Simulation summary

copper gallium bromide CuGaBr4 in C2/m, No. 12 by PBE+D3(BJ) → formation enthalpy -0.73 eV per atom
samarium titanium aluminum oxide Sm2TiAlO6 in P4/mmm, No. 123, at 4.5 GPa by PBE → volume per atom 11.2 Å³ per atom
scandium gallium aluminum oxide Sc2GaAlO6 in P-6m2, No. 187, under biaxial strain of -3% in the (0001) plane by SevenNet-l3i5 (machine-learned potential) → strain energy per atom 20.58 meV per atom, mean in-plane stress σ_∥ (positive = tensile) -10.75 GPa
hafnium titanium vanadium nitride Hf2Ti2VN5 in Imm2, No. 44 by revTPSS → DOS near E_F (about ±0.2 eV) 0.456 states/eV per atom, near-E_F spin polarization 13.12 %
Rb2GdAgCl6 in Fm-3m by PBE+U → formation enthalpy -2.20 eV per atom
manganese iron germanide MnFe3Ge8 in C222, No. 21, +2% strain along the [010] axis, no transverse cell relaxation by LDA → average nearest-neighbor distance 2.477 angstrom, shortest Ge nearest-neighbour distance 2.488 angstrom, largest Ge–ligand distance in the first coordination shell 3.128 angstrom
hcp Ag in P63/mmc, No. 194, under biaxial strain of +3% in the (0001) plane by PBEsol → a 2.957 angstrom, lattice parameter c 4.572 angstrom, density ρ 10.35 g/cm^3, average nearest-neighbor distance 2.853 angstrom, shortest Ag nearest-neighbour distance 2.853 angstrom, largest Ag–ligand distance in the first coordination shell 2.957 angstrom; vs expt.: unstrained Ag (Fm-3m): density 10.5 g/cm³ (pure); unstrained Ag (P63/mmc): a = 2.93, c = 4.79 Å (diffraction)
Ba2TiSnO6 in P4/mmm, -2.4% biaxial strain in the (100) plane by PBE → strain energy per atom 15.82 meV per atom, mean in-plane stress σ_∥ (positive = tensile) -8.048 GPa